DFT results

According to PBEsol, GeSiO4 (space group C2) has an energy of formation of -2.29 eV/atom. At the r2SCAN level, hexagonal Sc$_2$Al (space group P6$_3$/mmc) shows a density of states within about 0.2 eV of the Fermi level of 1.192 states/eV per atom. According to r2SCAN, substitutional Cd on the In site in rhombohedral ordered In$_{0.5}$Ga$_{0.5}$N (space group R3m) (1-in-7 replacement) has a calculated widest gap near the Fermi level of 0.488 eV and a calculated gap between filled and empty levels of 0.000 eV. Experimentally, In0.5Ga0.5N (alloy, wurtzite, P63mc) has a band gap of 1.75 eV (film, 295 K, optical absorption). According to HSE06, LuNbO4 (space group P2/c) has a calculated band gap of 4.91 eV. According to PBE+D3(BJ), the (010) facet of orthorhombic ordered Mg$_{0.5}$Zn$_{0.5}$O (space group Pmmn) (8.5 Å thick layer) has an electron affinity of 2.85 eV. According to LDA, the (111) facet of cubic diamond (C) (hydrogen-terminated film, 18.6 Å thick) has an electron affinity of 1.02 eV. According to LDA, V substituting for Mo in MoSi2 (space group Fmmm) (under +0.75% of biaxial strain in the (110) plane, 1 in 9) (remark: doubtful: it includes the strain energy of another functional's geometry) has a substitution energy of 0.34 eV. At the PET-MAD-S 1.6 (machine-learned potential) level, the (010) facet of orthorhombic Pd$_2$Pt$_4$Ge$_3$ (space group Amm2) (11.6 Å thick layer) shows a surface energy of 1.36 J/m2. According to vdW-DF-cx, a neutral S vacancy in paraelectric SbSI (space group Pnma) (24-atom cell, from the pure elements) (remark: doubtful: it includes the strain energy of another functional's geometry) has a defect formation energy of 1.64 eV. At the PBE level, a neutral single vacancy in Nb (periodic cell with 32 atoms) (remark: doubtful) shows a density of states within about 0.4 eV of the Fermi level of 1.281 states/eV per atom. At the r2SCAN level, MoSiC2 (space group P3m1) shows a density of states within about 0.4 eV of the Fermi level of 0.447 states/eV per atom. According to PBE, the (100) surface of TiNiSi (space group P4/nmm) (5.4 Å film) has a work function of 4.19 eV. At the MACE-MPA-0+D3(BJ) (machine-learned potential) level, the (001) surface of TiNiGe (space group Pnma) (10.6 Å film) shows a surface energy of 2.89 J/m2. According to HSE06@PBE, monoclinic ordered Mg$_{0.8}$Zn$_{0.2}$S (space group C2/m) has a calculated smallest direct gap of 3.180 eV. According to PBE, RuO2 (space group P42/mnm) has a density of states within about 0.2 eV of the Fermi level of 0.574 states/eV per atom. At the PBE level, orthorhombic ordered Mg$_{0.5}$Zn$_{0.5}$SnO$_3$ (space group Pmc2$_1$) shows a calculated band gap of 1.48 eV. At the WC level, the (100) facet of orthorhombic TiRuO$_4$ (space group Cmmm) (9.7 Å thick layer) (remark: doubtful: it includes the strain energy of another functional's geometry) shows a surface energy of 1.25 J/m2. According to PBE, a neutral O monovacancy (next to 2 Sc and 1 Zr) in monoclinic ordered Sc$_2$Hf$_{0.5}$Zr$_{0.5}$O$_5$ (space group Pm) (periodic cell with 32 atoms) has a calculated widest gap near the Fermi level of 3.154 eV and a calculated gap between filled and empty levels of 0.871 eV. At the HSE06@PBE level, a 2D sheet of hexagonal ordered InSe$_{0.5}$S$_{0.5}$ (space group P6$_3$mc) (1-layer) (remark: doubtful) shows an electron affinity of 4.33 eV. At the PBEsol level, orthorhombic ordered Hf$_{0.25}$Zr$_{0.25}$Ti$_{0.5}$O$_2$ (space group C222) shows a mean electronic relative permittivity of 5.508. According to PBEsol, the (101) facet of tetragonal LaMn$_2$Si$_2$ (space group I4/mmm) (3.7 Å thick layer) has a mean distance to the nearest neighbour of 2.472 Å, a distance between the film's outermost nuclei of 2.783 Å and a shortest distance between two atoms of 2.323 Å. At the r2SCAN+D3(BJ) level, ZrTiP2Cl2 (space group Pm) shows an energy of formation of -1.26 eV/atom. At the SCAN level, AlScO3 (space group R32) (remark: doubtful: it includes the strain energy of another functional's geometry) shows an energy of formation of -3.58 eV/atom. According to RPBE, the (11-20) surface of Ti2CO (space group R-3m) (4.5 Å film) (remark: doubtful: it includes the strain energy of another functional's geometry) has a surface energy of 2.60 J/m2. According to PBEsol, the (100) facet of orthorhombic ordered PdGe$_{0.5}$Si$_{0.5}$ (space group Pmn2$_1$) (7.0 Å thick layer) has a surface energy of 1.47 J/m2. According to PET-OMat-S (machine-learned potential), orthorhombic ordered Hf$_{0.5}$Ti$_{0.5}$GeSi (space group F222) has a volume of 16.2 Å³/atom. At the PBEsol level, substitutional Ni on the Fe site in γ-NaFeO$_2$ (1-in-8 replacement) shows a substitution energy of 1.88 eV. According to PBE, Au3Mg2Zn (space group P-3m1) has a density of states within about 0.4 eV of the Fermi level of 0.259 states/eV per atom. According to PBEsol, monoclinic ordered AlAs$_{0.875}$Sb$_{0.125}$ (space group C2) has a shear modulus (Hill average) of 37.84 GPa, a Young's modulus (Hill average) of 96.06 GPa, a Poisson's ratio (Hill average) of 0.269 and a Vickers hardness (empirical estimate) of 5.714 GPa. At the PBEsol level, the (010) facet of monoclinic MgWO$_4$ (5.8 Å thick layer) shows an ionization energy of 7.34 eV. At the PBE level, monoclinic ordered W$_{0.5}$Mo$_{0.5}$S$_2$ (space group C2/m) (remark: doubtful: it includes the strain energy of another functional's geometry) shows an energy of formation of -0.88 eV/atom. At the r2SCAN+D3(BJ) level, the (11-20) surface of InAlPSb (space group R3m) (6.4 Å film) shows a calculated band gap of 0.67 eV.